Calculated properties

Bi$_{2}$Pd$_{8}$Sb (space group Immm)
functional: r²SCAN
volume: 17.8 Å³/atom

AgBaMg$_{2}$ (space group R3m)
functional: r²SCAN
volume: 31.6 Å³/atom

HfMnAl (space group Amm2)
functional: r²SCAN
volume: 16.6 Å³/atom

Bi$_{2}$LaS$_{6}$Sr (space group P2$_{1}$/c)
functional: r2SCAN+rVV10
volume: 24.8 Å³/atom

BiSc$_{2}$ (space group P4/nmm)
functional: r²SCAN
volume: 24.6 Å³/atom

KTlAl2Cl8 (space group R-3)
functional: r2SCAN+rVV10
volume: 28.1 Å³/atom

Al$_{3}$Ge$_{2}$Nb$_{3}$Ni (space group P$\bar{6}$2m)
functional: r²SCAN
volume: 15.2 Å³/atom

lanthanum oxide fluoride (space group Pnma)
functional: r²SCAN
volume: 15.9 Å³/atom
measured: LaOF (R-3m): volume 15.96 Å³/atom (diffraction)

Zn2SnSb2 (space group I4cm)
functional: r2SCAN+rVV10
volume: 25.0 Å³/atom

Co2CuSi2 (space group P4/mbm)
functional: r²SCAN
volume: 11.0 Å³/atom

CrF$_{6}$InSb (space group P1)
functional: r2SCAN+U+rVV10
volume: 15.9 Å³/atom

AcNa$_{5}$O$_{4}$ (space group C2/m)
functional: r²SCAN
volume: 14.7 Å³/atom

Rh$_{5}$Zr (space group Cmmm)
functional: r²SCAN
volume: 14.8 Å³/atom

Br$_{3}$I$_{3}$Zr$_{2}$ (space group P$\bar{6}$2m)
functional: r2SCAN+rVV10
volume: 35.4 Å³/atom

CH$_{6}$BeCl$_{3}$P (space group Pc)
functional: r2SCAN+rVV10
volume: 13.7 Å³/atom

Ga$_{3}$RhTi$_{12}$ (space group P4/mmm)
functional: r²SCAN
volume: 16.1 Å³/atom

La2PdSi3 (space group P6/mmm)
functional: r²SCAN
volume: 22.0 Å³/atom

KBaB5O9 (space group P21/c)
functional: r²SCAN
volume: 12.6 Å³/atom
measured: volume 12.29 Å³/atom (296 K, diffraction)

C$_{12}$H$_{8}$N$_{6}$ (space group P2$_{1}$/c)
functional: r2SCAN+rVV10
volume: 9.3 Å³/atom

Br$_{2}$EuO$_{2}$SrV (space group I4mm)
functional: r2SCAN+U
volume: 19.9 Å³/atom

Br$_{2}$Se$_{2}$V (space group P$\bar{1}$)
functional: r2SCAN+rVV10
volume: 25.1 Å³/atom

Al$_{3}$Lu$_{3}$PtSi$_{2}$ (space group P$\bar{6}$2m)
functional: r²SCAN
volume: 18.2 Å³/atom

Ca$_{4}$Ir$_{2}$Mg$_{3}$ (space group C2/m)
functional: r²SCAN
volume: 26.3 Å³/atom

Cd$_{3}$F$_{8}$K$_{2}$ (space group C2/m)
functional: r²SCAN
volume: 18.2 Å³/atom

P$_{2}$PdRb$_{4}$S$_{8}$ (space group P$\bar{1}$)
functional: r2SCAN+rVV10
volume: 27.2 Å³/atom

elemental bismuth-IV
functional: r2SCAN+rVV10
volume: 31.7 Å³/atom
measured: Bi (R-3m): volume 35.38 Å³/atom (diffraction)

As$_{4}$HfNiPd$_{3}$Ti$_{2}$ (space group Pm)
functional: r²SCAN
volume: 16.6 Å³/atom

Ir$_{2}$La$_{4}$Zn (space group Cm)
functional: r²SCAN
volume: 28.8 Å³/atom

Ag$_{5}$AlLa$_{6}$ (space group Cmmm)
functional: r²SCAN
volume: 27.8 Å³/atom

RbPa(BO3)2 (space group C2/c)
functional: r²SCAN
volume: 15.2 Å³/atom

Sb$_{4}$TeY$_{5}$ (space group Immm)
functional: r2SCAN+rVV10
volume: 29.4 Å³/atom

C$_{6}$H$_{8}$FeN$_{10}$O$_{2}$S$_{2}$ (space group C2/c)
functional: r2SCAN+rVV10
volume: 12.0 Å³/atom
measured: volume 12.50 Å³/atom (173 K, diffraction)